Simulation summary

rhombohedral YMo(BO$_3$)$_2$ (space group R-3); r2SCAN, at 300 K with vibrations; volume at 300 K with vibrations by r2SCAN: 11.03 Å³ per atom
CuAl2-type Ta$_2$Ni; r2SCAN, at 300 K with vibrations; volume at 300 K with vibrations by r2SCAN: 15.55 Å³ per atom; vs experiment: volume = 15.69 Å³/atom (diffraction)